Computed values

With HSEsol, we obtain for C$_3$Si$_2$ (R3m) a calculated smallest direct gap of 2.788 eV. With DFT (PBEsol), we obtain for RuTiTe (F$\bar{4}$3m) (+4.5% biaxial strain in the (111) plane) a calculated smallest direct gap of 0.764 eV. With HSE06@PBE, we obtain for BAl$_7$N$_8$ (P3m1) a calculated smallest direct gap of 5.228 eV. Calculations on ZnTe (F$\bar{4}$3m) with GW (G0W0 from PBE) yield a calculated smallest direct gap of 2.144 eV. Measurements on ZnTe (F-43m) find a band gap of 2.2 eV (approximate). With r2SCAN+rVV10, we obtain for rhombohedral SbI3 (R-3) a calculated smallest direct gap of 2.227 eV. Measurements on it find a band gap of 2.3 eV. With HSE06@PBE, we obtain for pyrite-type SnO$_2$ (Pa$\bar{3}$) (at 8 GPa) a calculated smallest direct gap of 2.557 eV. In experiments on SnO2 (P42/mnm), the band gap is 3.7 eV (n-type). Calculations on wurtzite CdTe (P63mc) with BLYP yield a calculated smallest direct gap of 0.340 eV. In experiments on CdTe (P63mc), the band gap is 1.47 eV (film, UV-Vis absorption). Calculations on ordered PbHf$_{0.5}$Ti$_{0.5}$O$_3$ (P4mm) with r2SCAN0 yield a calculated smallest direct gap of 5.112 eV. With DFT (PBE), we obtain for Al2AsSb (R3m) a calculated smallest direct gap of 0.392 eV. Calculations on MoWO6 (P4/mmm) (+1.5% biaxial strain in the (001) plane) with HSE06@PBE yield a calculated smallest direct gap of 1.715 eV. With PBE+D3, we obtain for MgZnTe2 (P3m1) a calculated smallest direct gap of 1.369 eV. Calculations on fluorite CdF$_2$ (Fm$\bar{3}$m) (+1% biaxial strain in the (111) plane) with r2SCAN meta-GGA yield a calculated smallest direct gap of 3.950 eV. In experiments on unstrained CdF2 (Fm-3m), the smallest direct gap is 8.4 eV. With vdW-DF-cx, we obtain for Pb2ZrSnO6 (I4mm) a calculated smallest direct gap of 2.609 eV. Calculations on a sheet of SnHfS$_4$ with r2SCAN meta-GGA yield a calculated smallest direct gap of 1.342 eV. Calculations on SnSSe (P-3m1) (at 2 GPa) with HSE06@PBE yield a calculated smallest direct gap of 1.559 eV. Calculations on beta-Si$_3$N$_4$ (+1% biaxial strain in the (10-10) plane) with HSE06@PBE yield a calculated smallest direct gap of 5.888 eV. Experimentally, unstrained Si3N4 (Fd-3m) has a band gap of 4.85 eV (powder, soft X-ray emission and absorption).